Simulation summary

Within DFT (PBE), Mn substituting for Ti in TiTaO4 (I41md) (16.7% Mn) is found to have a N(E) within ~0.4 eV of E$_F$ of 0.349 states/eV per atom, a spin polarization P close to the Fermi level of 60.27 %, a cell spin magnetic moment of 8.97 μ_B and a highest spin moment of any atom of 3.934 μ_B.

Within DFT-LDA, a (001)-oriented gamma-lithium aluminium oxide surface (11.0 Å film) is found to have an ionisation energy of 6.65 eV.

Within DFT (PBE), the (11-20) surface of MgZnO2 (R3m) (9.7 Å film) (remark: doubtful: it includes the strain energy of another functional's geometry) is found to have an E$_{surf}$ of 1.13 J/m².

alpha-dicobalt silicide was studied in SevenNet-0 (machine-learned potential), where its cell volume per atom equals 10.7 Å³ per atom. In experiments on it, the volume is 10.89 Å³/atom (diffraction).

Within WC, the (100) surface of TaNbN2 (Imm2) (7.4 Å film) is found to have a N(E) within ~0.2 eV of E$_F$ of 0.517 states/eV per atom.

Within r2SCAN meta-GGA, ordered In$_{0.25}$Ga$_{0.5}$Al$_{0.25}$As (Cm) is found to have a cell volume per atom of 24.1 Å³ per atom.

Within HSE06+D3(BJ), Cl substituting for Se (site 3 of 3) in Sn2SSe3 (P-3m1) (5.56% Cl) (remark: doubtful) is found to have a cell spin magnetic moment of 0.500 μ_B and a highest spin moment of any atom of 0.048 μ_B.

Within DFT (PBEsol), HfTi (Cm) is found to have a cell volume per atom of 19.2 Å³ per atom.